{"formula": "rhombohedral MgSiO3", "sg": "R3c", "xc": "DFT-PBE", "mean electron mass [electron masses]": 0.43}
{"formula": "BaTiO3", "sg": "Amm2", "case": "-2.4% biaxial strain in the (001) plane", "xc": "DFT-PBEsol", "remark": "without LO-TO splitting", "top optical phonon [cm⁻¹]": 548, "lab value": "unstrained BaTiO3 (Amm2): highest zone-centre phonon 532 cm⁻¹ (Raman scattering)"}
{"formula": "rhombohedral V5CN4", "sg": "R-3m", "case": "(11-20) biaxial strain, ε = +1%", "xc": "PET-OMAD-S (machine-learned potential)", "energy relative to the unstrained cell [meV/atom]": 2.738, "mean in-plane stress, positive in tension [GPa]": 5.076}
{"formula": "tetragonal PtCuAl4", "sg": "I422", "xc": "DFT (LDA)", "remark": "doubtful: it includes the strain energy of another functional's geometry", "energy of formation [eV per atom]": -0.45}
{"formula": "cubic NaSrIn3P4", "sg": "P-43m", "xc": "PBE+D4", "volume [Å³ per atom]": 27.7}
{"formula": "V2O2ClBr", "case": "two-dimensional crystal, +2.4% in-plane biaxial strain", "xc": "MACE-MPA-0 (machine-learned potential)", "energy relative to the unstrained cell [meV/atom]": 10.96, "mean in-plane stress, positive in tension [N/m]": 3.196}
{"formula": "hexagonal Ni3Al", "sg": "P6_3/mmc", "xc": "SevenNet-l3i5 (machine-learned potential)", "volume [Å³ per atom]": 11.2}
{"formula": "H2NiSO5", "sg": "C2/c", "case": "+1% uniaxial strain along [001]", "xc": "DFT-PBE", "net moment [μB per atom]": 0.22}
{"formula": "rocksalt CsBr", "xc": "DFT-PBEsol", "bulk modulus [GPa]": 13, "lab value": "CsBr (cesium chloride, Pm-3m): bulk modulus 15.93 GPa (single crystal, from stiffness constants)"}
{"formula": "tetragonal LiBiSe2", "sg": "P4mm", "xc": "DFT-PBE", "energy of formation [eV per atom]": -0.66}
{"formula": "orthorhombic Rb3K3Ag2O2", "sg": "Pmmm", "xc": "DFT-r2SCAN", "theoretical smallest direct gap [eV]": 0.362}
{"formula": "monoclinic Cs2Ge2Br3I3", "sg": "Cm", "case": "(001) biaxial strain, ε = -2.4%", "xc": "DFT-PBEsol", "longest distance from I to its first shell of neighbours [Å]": 2.815, "strain normal to the (001) plane [%]": 0.821}
{"formula": "trigonal MgZnO2", "sg": "P3m1", "xc": "DFT-PBE", "lowest optical phonon at the zone centre (negative if imaginary) [cm⁻¹]": 128.5, "mean electronic relative permittivity": 3.770}
{"formula": "CaH2", "sg": "Fm-3m", "xc": "r2SCAN+rVV10", "volume [Å³ per atom]": 13.1, "lab value": "CaH2 (Pnma): volume 12.23 Å³/atom (293 K, diffraction)"}
{"formula": "triclinic AgGeF6", "sg": "P-1", "xc": "PET-MAD-S 1.6 (machine-learned potential)", "remark": "without LO-TO splitting", "top optical phonon [cm⁻¹]": 672}
{"formula": "hexagonal BaPbP", "sg": "P-6m2", "case": "with the lattice vectors of SrPbP", "xc": "DFT-PBE", "mean distance to the nearest neighbour [Å]": 3.066, "mean distance from the Ba site to its 12 nearest neighbours [Å]": 3.559}
{"formula": "rhombohedral TaMoCN", "sg": "R3m", "xc": "AM05", "remark": "doubtful: it includes the strain energy of another functional's geometry", "energy of formation [eV per atom]": -0.51}
{"formula": "cubic Na2Cd3Te4", "sg": "P-43m", "xc": "DFT-PBEsol", "remark": "doubtful", "static permittivity": 10.9}
{"formula": "monoclinic HfTiO4", "sg": "Pc", "case": "with the lattice vectors of HfZrO4", "xc": "DFT-r2SCAN", "theoretical smallest direct gap [eV]": 3.262}
{"formula": "orthorhombic TaVWN3", "sg": "Amm2", "case": "ε_[001] = +2.4%, uniaxial", "xc": "TPSS", "density of states within about 0.2 eV of the Fermi level [states/eV per atom]": 0.444}
{"formula": "orthorhombic NaLaHf2O6", "sg": "Cmmm", "xc": "DFT-r2SCAN", "energy of formation [eV per atom]": -3.48}
{"formula": "PtFe", "sg": "Pm-3m", "case": "on the lattice of CoFe", "xc": "DFT-PBE", "density of states within about 0.2 eV of the Fermi level [states/eV per atom]": 1.323, "mean Fermi velocity [10⁵ m/s]": 3.711, "spin polarisation near the Fermi level [%]": -45.91, "largest spin moment on one atom [μB]": 2.448, "lab value": "unstrained PtFe (CuAuI type, P4/mmm): ordered moment 2.8 μB (for Fe, 300 K, atomically ordered)"}
{"formula": "trigonal V2SSe2", "sg": "P-3m1", "xc": "PBE+D3(BJ)", "lattice constant a [Å]": 3.685, "lattice constant c [Å]": 9.641, "density [g/cm³]": 4.276, "mean distance to the nearest neighbour [Å]": 2.271, "shortest distance from S to its first shell of neighbours [Å]": 2.164, "longest distance from S to its first shell of neighbours [Å]": 2.164}
{"formula": "cubic Pb2HfTiO6", "sg": "Fm-3m", "xc": "DFT-PBE", "hole mass (harmonic mean over directions) [m_e]": 0.466}
{"formula": "trigonal LuCuNCl", "sg": "P3m1", "xc": "DFT-PBE", "hole mass (harmonic mean over directions) [m_e]": 1.963}
{"formula": "cubic MnPdNiIn", "sg": "F-43m", "xc": "DFT-PBEsol", "volume [Å³ per atom]": 14.6}
{"formula": "orthorhombic Ba2SnTiO6", "sg": "Pmm2", "case": "external pressure of 3 GPa", "xc": "HSE03", "theoretical band gap [eV]": 3.32}
{"formula": "tetragonal Ge2SSe", "sg": "P4/mmm", "xc": "DFT-r2SCAN", "density [g/cm³]": 5.071, "mean distance to the nearest neighbour [Å]": 2.758, "lattice constant a [Å]": 3.901, "lattice constant c [Å]": 5.515, "mean distance from the Ge site to its 6 nearest neighbours [Å]": 2.758}
{"formula": "tetragonal Pb2HfSnO6", "sg": "P4/mmm", "xc": "DFT-PBE", "remark": "doubtful: it includes the strain energy of another functional's geometry", "energy of formation [eV per atom]": -1.87}
{"formula": "CSi3O8", "sg": "C2/m", "xc": "DFT-PBEsol", "energy of formation [eV per atom]": -1.89}
{"formula": "rutile VO2", "sg": "P4_2/mnm", "xc": "SCAN", "density of states within about 0.2 eV of the Fermi level [states/eV per atom]": 0.456, "spin polarisation near the Fermi level [%]": 100, "largest spin moment on one atom [μB]": 1.125}
{"formula": "In3GaS4", "case": "sheet, +1% biaxial strain in its plane", "xc": "PBE+D3", "remark": "doubtful", "electron affinity [eV]": 4.38}